First-principles data

| Crystal | Symmetry | System | Theory | Volume per atom [Å³/atom] | measured |
|---|---|---|---|---|---|
| Mg4ZnO5 | I4/m, No. 87 | - | r2SCAN+rVV10 | 9.3 | - |
| LuY17Bi6O36 | P1, No. 1 | - | r2SCANh | 15.4 | - |
| BiTa7O19 | P-6c2, No. 188 | - | hybrid DFT (HSE06) | 12.4 | volume = 12.43 Å³/atom (diffraction) |
| FeAlTiO5 | Cmc21, No. 36 | - | r2SCAN+U | 10.8 | - |
| ZrMn6GaGe5 | P-6m2, No. 187 | - | DFT (r2SCAN) | 14.2 | - |
| MnFeCoGe | F-43m | - | DFT (r2SCAN) | 11.4 | - |
| (NO2)AsF6 | C2/m, No. 12 | - | r2SCAN+rVV10 | 12.0 | - |
| Ir2Si | Pnma, No. 62 | - | DFT (r2SCAN) | 13.4 | - |
| CrTiO4 | Cmmm, No. 65 | - | r2SCAN+U | 10.1 | - |
| TaNbSe | P4/nmm, No. 129 | - | DFT (r2SCAN) | 19.4 | - |
| Ni5Si3 | P63/mcm, No. 193 | - | DFT (r2SCAN) | 11.1 | - |
| Pt7Sn8WS8 | P1, No. 1 | - | DFT (r2SCAN) | 19.7 | - |
| Li3Be2PbAs | P-4m2, No. 115 | no spin | DFT (r2SCAN) | 15.1 | - |
| LiTi4N4 | I4/m | - | r2SCAN+rVV10 | 10.4 | - |
| Sc2CoAgSn2 | P21/m, No. 11 | - | r2SCAN+rVV10 | 19.6 | - |
| Co8GaB15O32 | P1, No. 1 | - | r2SCAN+U | 8.1 | - |
| Pd6Ag3Sb | C2/m | - | DFT (r2SCAN) | 16.1 | - |
| Sr7CaMn4Sb4O24 | I-4, No. 82 | - | hybrid DFT (HSE06) | 12.3 | - |
| Sr2Ti6O11N2 | C2/m, No. 12 | - | DFT (r2SCAN) | 12.3 | - |
| Tb2Sn2O7 | Fd-3m | - | DFT (r2SCAN) | 12.8 | - |
| LaPd4Si2 | P42/mnm, No. 136 | - | DFT (r2SCAN) | 17.0 | - |
| PbUF6 | Fm-3m | - | r2SCAN+rVV10 | 24.7 | - |
| TbRh2Sn | I4/mmm, No. 139 | - | DFT (r2SCAN) | 18.1 | - |
| AgSi29N40 | P1 | - | DFT (r2SCAN) | 10.5 | - |